crystal; symmetry; case; method; remark; result; expt.
In2GaAl3P6; #156; -; DFT-HSE06; -; calculated minimum vertical band gap 2.005 eV; -
Sn4HgPbS2Te4; #8; -; r²SCAN0; -; calculated minimum vertical band gap 1.442 eV; -
zinc indium selenide; #111; -1% (001) biaxial strain; HISS; -; "calculated minimum vertical band gap 2.307 eV; strain energy E_s 0.988 meV/atom; average in-plane normal stress (+ tensile, − compressive) -0.606 GPa"; unstrained ZnIn2Se4 (alloy, I-42m): smallest direct gap = 1.82 eV
h-BN; P63/mmc; -; DD-RSH-CAM; -; calculated minimum vertical band gap 7.304 eV; BN (hexagonal (h-BN), P63/mmc): smallest direct gap = 6.4 eV (film, 300 K, photocurrent spectroscopy)
gallium antimonide; -; -1% (001) biaxial strain; M06-SX; -; "calculated minimum vertical band gap 1.103 eV; strain energy E_s 2.013 meV/atom; average in-plane normal stress (+ tensile, − compressive) -0.958 GPa"; unstrained GaSb (zincblende, F-43m): band gap = 0.81 eV (4 K)
SrPbSSe; #160; -; DFT-HSE06; -; "calculated minimum vertical band gap 2.303 eV; reciprocal of the direction-averaged inverse hole effective mass 0.379 m0"; -
CuAuAl2S4; #82; -; LDA+SOC; -; calculated minimum vertical band gap 1.123 eV; -
cadmium telluride; -; +2% (111) biaxial strain; LC-ωPBE; -; calculated minimum vertical band gap 5.807 eV; unstrained CdTe (F-43m): band gap = 1.44 eV (298 K)
Ba3Sc4O9; #148; +1.5% (11-20) biaxial strain; DFT-HSE06; -; calculated minimum vertical band gap 5.181 eV; -
CN; #58; (010) plane strained biaxially by +2.4%, remaining dimensions unchanged; DFT-HSE06; doubtful: the cell may not be fully relaxed; calculated minimum vertical band gap 5.447 eV; -
CH2ClF; P21; at 2 GPa; HLE16; -; calculated minimum vertical band gap 7.076 eV; -
Ba2SrH3O3Br3; #146; under uniaxial strain of +2% in the [11-20] direction, other dimensions fixed; DD-r²SCANH; -; calculated minimum vertical band gap 7.077 eV; -
Ca2InSbO6; C2/m; -; DFT-HSE06; -; calculated minimum vertical band gap 4.014 eV; Ca2InSbO6 (P21/c): band gap = 4.5 eV (powder, diffuse reflectance)
Sr2SbSnBi; #11; -; DFT-HSE06; doubtful: the gap is so narrow that the bands may be crossed or inverted; calculated minimum vertical band gap 0.371 eV; -
Al5As3Sb2; R3m; -; DFT-HSE06; -; calculated minimum vertical band gap 1.359 eV; -
B3N2As; #155; lattice fixed to that of B3N2P; TPSS; -; calculated minimum vertical band gap 1.660 eV; -
CaNbNO2; #99; -; DD-RSH-CAM; -; calculated minimum vertical band gap 4.211 eV; -
MgZn2S3; Imm2; -; AM05; -; calculated minimum vertical band gap 2.522 eV; -
In3GaP2As2; #38; shear strain of +3.38% between the [100] and [010] directions; DFT-HSE06; -; "calculated minimum vertical band gap 0.728 eV; strain energy E_s 2.218 meV/atom; τ 0.820 GPa"; -
NaLiS; #131; -; DFT-PBEsol; -; calculated minimum vertical band gap 2.997 eV; -
molybdenum trioxide; #182; -; DFT-HSE06; -; calculated minimum vertical band gap 1.672 eV; MoO3 (orthorhombic alpha-MoO3, Pnma): smallest direct gap = 3.2 eV (nanostructure, diffuse reflectance spectroscopy)
Al2InGaAsSb3; #38; -; HISS+SOC; -; calculated minimum vertical band gap 0.149 eV; -
K2NaRhF6; Fm-3m; -; DFT (LDA); -; calculated minimum vertical band gap 2.015 eV; -
tellurium dioxide; #5; 6 GPa; DD-r²SCANH; -; calculated minimum vertical band gap 4.274 eV; TeO2 (alpha-TeO2 (paratellurite), P41212) at ambient pressure: smallest direct gap = 3.79 eV (powder, diffuse reflectance spectroscopy)